Simulation summary

Calculations on Ag (C2/m) with EAM (force field) yield a volume of 17.1 A^3/atom. Experimentally, Ag (Fm-3m) has a volume of 17.05 Å³/atom (293 K, diffraction).

With DFT (PBE), we obtain for BiAgO₂ (Pmc2₁) (-1% biaxial strain in the (001) plane) a unit-cell parameter a of 4.570 angstrom, a unit cell dimension b of 5.905 angstrom, a cell length c of 4.961 angstrom, a density of 8.653 g/cm^3, an average distance from each atom to its closest neighbor of 2.277 angstrom and a shortest Ag–X distance (X in the first shell) of 2.455 angstrom.

Calculations on CuGe₃Te₄ (Cmmm) with MACE-MPA-0 (machine-learned potential) yield a ΔEf of -0.05 eV/atom.

With r2SCAN meta-GGA, we obtain for Na2GeO3 (Cmc21) (at 10 GPa) a volume of 12.1 A^3/atom. In experiments on Na2GeO3 (Cmc21) at ambient pressure, the volume is 13.83 Å³/atom (diffraction).

With DFT (PBE), we obtain for Cu₁₂As₄S₁₃ (I4̄3m) (+2% biaxial strain in the (001) plane, other dimensions held) a density of states N(E) averaged over approximately EF ± 0.4 eV of 0.347 states/eV per atom.

With DFT (PBE), we obtain for LuNbO4 (Cmmm) (remark: without LO-TO splitting) a highest-frequency Γ mode without LO–TO splitting of 775 cm-1.

With PBE+D3(BJ), we obtain for AlB₂As₃ (P3̄m1) (at 1.5 GPa) a (V − V0)/V0 of -2.305 %.

With DFT (PBE), we obtain for GeSn7 (P-43m) (remark: without LO-TO splitting) a highest-frequency Γ mode without LO–TO splitting of 191 cm-1.

Calculations on cubic Laves phase yttrium dialuminide (+1% biaxial strain in the (001) plane) with PET-MAD-S 1.6 (machine-learned potential) (remark: without LO-TO splitting) yield a highest-frequency Γ mode without LO–TO splitting of 352 cm-1.

Calculations on GaCo₂Mn (Fm3̄m) (on the lattice of MnCo2Sb) with DFT (PBE) yield a density of states N(E) averaged over approximately EF ± 0.2 eV of 0.922 states/eV per atom, a ⟨vF⟩ of 1.931 10⁵ m/s, a spin polarization near the Fermi level of 14.82 % and a maximum local spin moment of 3.029 Bohr magnetons. As measured, unstrained GaCo2Mn (L21, Fm-3m) has an ordered moment of 3 μB (for Mn).

Calculations on HfPbH₆ (R3̄m) with DFT (PBE) yield a volume of 9.2 A^3/atom.

With DFT-LDA, we obtain for HfTaTi₂Si₄ (Pmmm) (remark: doubtful: it includes the strain energy of another functional's geometry) a ΔEf of -0.50 eV/atom.

Calculations on SnK₂Se₃ (P1̄) with DFT-LDA yield a calculated energy band gap of 1.48 eV.

Calculations on a freestanding sheet of Hf₄P₂TeSe₃Cl₂ with r2SCAN meta-GGA yield a calculated energy band gap of 0.34 eV.

Calculations on face-centered cubic ruthenium with DFT (PBE) yield a bulk modulus K of 317 GPa. Experiment gives Ru (P63/mmc) a bulk modulus of 321 GPa.

Calculations on Co₂RuSi₆ (P3̄m1) with DFT (PBEsol) yield a density of states N(E) averaged over approximately EF ± 0.2 eV of 0.351 states/eV per atom.

Calculations on Co₂FeMn (P2/m) (+3% uniaxial strain along [100], other dimensions held) with DFT (PBE) yield an average distance from each atom to its closest neighbor of 2.458 angstrom, a shortest Fe–X distance (X in the first shell) of 2.451 angstrom and a longest Fe bond length in the first coordination shell of 2.550 angstrom.

With DFT (PBEsol), we obtain for Ag₂WO₄ (silver tungstate) (Fd3̄m) (on the lattice of Na2WO4) (remark: without LO-TO splitting) a highest-frequency Γ mode without LO–TO splitting of 889 cm-1. Measurements on unstrained Ag2WO4 (Fd-3m) find a highest zone-centre phonon of 912 cm⁻¹ (powder, micro-Raman).

With LDA (VWN), we obtain for InS (indium monosulfide) (P6̄m2) (at 1.5 GPa) (remark: doubtful: it includes the strain energy of another functional's geometry) a relative enthalpy ΔH vs. the C2/m polymorph of 38.39 meV/atom.

Calculations on V₂TiWO₈ (C2/m) (+4.5% uniaxial strain along [100]) with LAK yield a net spin moment of 0.33 μB/atom.

With DFT-LDA, we obtain for rhombohedral tungsten disulfide an average electron effective mass of 0.50 m_0.

With DFT (PBE), we obtain for VTa₂N₃ (P6̄) (-2.25% biaxial strain in the (0001) plane) (remark: doubtful) a density of states N(E) averaged over approximately EF ± 0.2 eV of 0.186 states/eV per atom.

With PBE+D3(BJ), we obtain for Al8P7Sb (Cm) a calculated minimum direct band gap of 0.570 eV.

Calculations on ZnNi₂C (Fm3̄m) with revPBE yield a ΔEf of 0.84 eV/atom.

With rev-vdW-DF2, we obtain for SnCa₃I₈ (P3m1) (+0.5% biaxial strain in the (0001) plane) an ε⊥ (normal to the (0001) plane) of -0.422 %.

With DFT (PBEsol), we obtain for NbVN2 (Cm) a density of states N(E) averaged over approximately EF ± 0.4 eV of 0.183 states/eV per atom and a total-energy difference E − E(ordered Pmm2) of -8.687 meV/atom.

With DFT (PBE), we obtain for Sn₂PbZn₃P₆ (P4̄m2) (-3.6% biaxial strain in the (100) plane) a cell length c of 16.48 angstrom, a density of 5.072 g/cm^3, an average distance from each atom to its closest neighbor of 2.399 angstrom, a shortest Pb–X distance (X in the first shell) of 2.579 angstrom, a longest Pb bond length in the first coordination shell of 2.604 angstrom and an ε⊥ (normal to the (100) plane) of 2.548 %.

Calculations on NbSbBr (P3m1) with PBE+D3(BJ) yield a unit-cell parameter a of 3.243 angstrom, a cell length c of 7.590 angstrom, a density of 7.075 g/cm^3, an average distance from each atom to its closest neighbor of 2.742 angstrom, a shortest Sb–X distance (X in the first shell) of 2.965 angstrom and a longest Sb bond length in the first coordination shell of 3.243 angstrom.

With DFT (PBEsol), we obtain for Co₉MoTa₂ (R3m) (+1.6% biaxial strain in the (0001) plane) a unit-cell parameter a of 5.147 angstrom, a cell length c of 18.22 angstrom, a density of 11.78 g/cm^3, an average distance from each atom to its closest neighbor of 2.464 angstrom, a shortest Co–X distance (X in the first shell) of 2.411 angstrom and a longest Co bond length in the first coordination shell of 2.737 angstrom.

With PET-OMat-S (machine-learned potential), we obtain for vacancy-ordered double perovskite cesium hexachlorostannate a volume of 34.6 A^3/atom. Experimentally, it has a volume of 30.78 Å³/atom (diffraction).

With DFT (PBEsol), we obtain for AlGaInN₃ (P3m1) (+3.6% uniaxial strain along [11-20]) a volume of 12.6 A^3/atom.

Calculations on ZrTiCo2As2 (P-4m2) with BLYP yield a lowest q = 0 optical phonon frequency ν_opt (minus sign if imaginary) of 130.5 cm-1.